Computed values

Crystal, Symmetry, Functional, Cell volume per atom [Å³/atom], experiment
MgNiGe2O6, R3, r²SCAN+U, 9.7, -
ordered Sb2Te1.5S1.5, R3m, r²SCAN+D4, 28.6, -
KCuSe2, Pnma, rev-vdW-DF2, 23.7, -
AgZnGaS3, Cm, HSE06, 21.2, -
CaPt3O6, Cmmm, r2SCAN, 11.9, -
InSb3S6, Cmc21, r²SCAN+rVV10, 26.1, -
rhombohedral Lu6MoO12, -, r2SCAN, 12.7, -
PdSbAs, Pmn21, r²SCAN+rVV10, 21.1, -
Ca2Ni2In, Cmmm, r2SCAN, 21.4, -
CuGa3As2Te2, P-4m2, r²SCAN+rVV10, 24.7, -
Cu2SiTe3, Cc, r²SCANh, 25.9, -
LiAlMo2O8, P-1, HSEsol, 12.2, volume 12.83 Å³/atom (diffraction)
Sr2Ir2In, C2/c, r2SCAN, 24.9, -
CdSb4O9, P2/c, r2SCAN, 13.7, -
Na2HgSnSe4, I-4, r²SCAN+rVV10, 29.8, -
Mg2Al2S5, P-3m1, rev-vdW-DF2, 20.0, -
Dy6Pt2O, P21/c, r2SCAN, 23.5, -
Y6N5, C2/m, r2SCAN, 16.2, -
chalcostibite CuSbS2, -, r²SCAN+rVV10, 20.5, volume 20.70 Å³/atom (diffraction)
Ga2SiTe, I-42d, HSE06, 26.0, -
ordered TiSb0.5P0.5, P63/mmc, PBEsol, 17.5, -
InGeSe3, P-31m, r²SCAN+rVV10, 25.6, -
Hf5TaFe6, Cmmm, r2SCAN, 15.2, -
Zr2As3Se, P4mm, PBEsol, 18.9, -